DFT results

Calculations on barium iron niobium oxide (Ba2FeNbO6) [No. 123] (-3% isotropic strain within the (110) plane) with AM05 (remark: not the ground state) yield a volume of 13 Å³/atom.
With GGA-PBEsol, we obtain for cesium scandium silver chloride (Cs2ScAgCl6) [No. 123] (33% unlike-species pairs, P4/mmm ordering) a volume of 28 Å³/atom.
Calculations on α-Al2O3 [R-3c] (at 15 GPa) with MACE-MPA-0+D3(BJ) (machine-learned potential) yield a volume of 8 Å³/atom. In the lab, Al2O3 (R-3c) at ambient pressure shows a volume of 8.48 Å³/atom (diffraction).
With r²SCAN, we obtain for the Pt-Cu compound PtCu4 [No. 166] a volume of 13 Å³/atom.
Calculations on MnCo4Ni3 [P-4m2] (-1% uniaxial strain along [001]) with GGA-PBEsol yield a volume of 11 Å³/atom.
Calculations on tetragonal CaTiO3 [I4/mcm] (-2% biaxial strain in the (001) plane) with PET-MAD-S 1.6 (machine-learned potential) yield a volume of 11 Å³/atom. Experiment gives unstrained CaTiO3 (I4/mcm) a volume of 11.76 Å³/atom (298 K, diffraction).
With PET-OMat-S (machine-learned potential), we obtain for B2 AuZn a volume of 16 Å³/atom. Experimentally, it has a volume of 15.58 Å³/atom (diffraction).
Calculations on CuBiOTe [No. 129] (+0.5% isotropic strain within the (001) plane) with PET-OMat-S (machine-learned potential) yield a volume of 20 Å³/atom.
With SCAN, we obtain for In4AsN3 [P-43m] (+2.25% uniaxial strain along [111]) a volume of 18 Å³/atom.
With rev-vdW-DF2, we obtain for the Nb-Ru-Pt compound Nb2RuPt [No. 123] a volume of 16 Å³/atom.
Calculations on IrCo5 [Cmmm] with MACE-MPA-0 (machine-learned potential) yield a volume of 12 Å³/atom.
With GGA-PBEsol, we obtain for TiSi3O8 [No. 115] a volume of 19 Å³/atom.